Computed values

monoclinic Ni-Pd-Al compound NiPdAl2 (space group P21/m, #11) was studied in DFT (PBE), where its volume equals 13.6 Å³/atom.

NaW2O6 (space group Fm-3m) was studied in DFT (PBE), where its density of states within about 0.2 eV of the Fermi level equals 0.147 states/eV per atom.

orthorhombic rubidium iron vanadium fluoride (RbFeVF6) (space group Imma, #74) was studied in r2SCAN meta-GGA, where its largest spin moment on one atom equals 3.760 μB.

A sheet of Sb2S3 was studied in r2SCAN meta-GGA, where its calculated band gap equals 1.41 eV.

Within DFT (PBEsol), monoclinic ZrTiSiGe (space group Pm, #6) is found to have a lattice constant a of 5.192 Å, a lattice constant b of 3.747 Å, a lattice constant c of 6.795 Å, a density of 6.026 g/cm³, a mean distance to the nearest neighbour of 2.576 Å and a β of the conventional cell of 90.88 °.

Within DFT (PBEsol), cubic Cs-K compound CsK (space group Pm-3m, #221) (-3% biaxial strain in the (001) plane) is found to have a volume of 88.5 Å³/atom.

Within DFT-LDA, orthorhombic SnSiO4 (space group Cmmm, #65) (-0.5% biaxial strain in the (001) plane) is found to have a volume of 9.5 Å³/atom.

Within DFT (PBE), a sheet of ZrTiSn2S8 (-1.5% biaxial strain in its plane) is found to have an ionization energy of 6.36 eV.

rhombohedral indium gallium aluminum oxide (InGa2AlO6) (space group R3, #146) (-1% biaxial strain in the (0001) plane) was studied in DFT (PBE) (remark: doubtful), where its hole mass (harmonic mean over directions) equals 1.504 m_e.

trigonal GeBi2Sb2Te7 (space group P-3m1, #164) (-4.5% uniaxial strain along [11-20]) was studied in DFT-LDA (remark: doubtful: the gap is so narrow that the bands may be crossed or inverted), where its calculated band gap equals 0.05 eV.

Zr2CAl MAX phase was studied in DFT (PBEsol), where its density of states within about 0.2 eV of the Fermi level equals 0.342 states/eV per atom.

monoclinic BaSbCl (space group Cc, #9) (+1.5% uniaxial strain along [010], other dimensions held) was studied in DFT (PBE), where its energy relative to the unstrained cell equals 0.544 meV/atom and its uniaxial stress, positive in tension equals 0.366 GPa.

α-cristobalite GeO2 (space group P41212) (-0.8% biaxial strain in the (110) plane) was studied in MACE-MPA-0 (machine-learned potential), where its energy relative to the unstrained cell equals 0.255 meV/atom and its mean in-plane stress, positive in tension equals -0.317 GPa.

monoclinic Fe-Au-Cu compound FeAu2Cu (space group C2/m, #12) (at 3 GPa) was studied in DFT (PBEsol), where its volume equals 14.5 Å³/atom.

HfZr3CN3 (space group Amm2) (-1.2% uniaxial strain along [001]) was studied in DFT (PBE), where its density of states within about 0.2 eV of the Fermi level equals 0.270 states/eV per atom, its energy relative to the unstrained cell equals 2.792 meV/atom and its uniaxial stress, positive in tension equals -6.318 GPa.

Within DFT (PBE), Fe5Pt3Ni2 (space group P4/mmm) (at 10 GPa) is found to have a calculated band gap of 0.00 eV.

Within DFT (PBEsol), rhombohedral lanthanum bismuth aluminum oxide (LaBi2AlO6) (space group R3, #146) (at 7.5 GPa) is found to have a calculated smallest direct gap of 2.760 eV.

In the lab, SrSnO3 (Pnma) shows a volume of 13.13 Å³/atom (diffraction). cubic strontium stannate was studied in MACE-MPA-0 (machine-learned potential), where its volume equals 13.9 Å³/atom.

monoclinic RuNiGeSi (space group Pm, #6) was studied in SevenNet-0 (machine-learned potential), where its energy of formation equals -0.44 eV/atom.

Within DFT (PBEsol), orthorhombic Fe-Co-Pd-Ni compound Fe4CoPdNi2 (space group Amm2, #38) is found to have a lattice constant a of 4.136 Å, a lattice constant b of 5.069 Å, a lattice constant c of 8.749 Å, a density of 9.164 g/cm³, a mean distance to the nearest neighbour of 2.479 Å and a shortest distance from Fe to its first shell of neighbours of 2.453 Å.

Within r²SCAN+D3(BJ)-ATM, monoclinic WSSe (space group Pm, #6) (-3.6% biaxial strain in the (001) plane) is found to have a lowest optical phonon at the zone centre (negative if imaginary) of 22.11 cm⁻¹.

Within GFN1-xTB (tight binding), trigonal Al2PAs (space group P3m1, #156) (+3.6% biaxial strain in the (0001) plane, other dimensions held) is found to have an energy relative to the unstrained cell of 26.07 meV/atom and a mean in-plane stress, positive in tension of 4.905 GPa.

In the lab, Se (P3121) shows a band gap of 1.8 eV (0 K). trigonal selenium (space group P3121, #152) was studied in HSE06 hybrid DFT, where its calculated band gap equals 1.71 eV.

Within rev-vdW-DF2, As4S4TeSe (space group Imm2) is found to have a volume of 26.9 Å³/atom.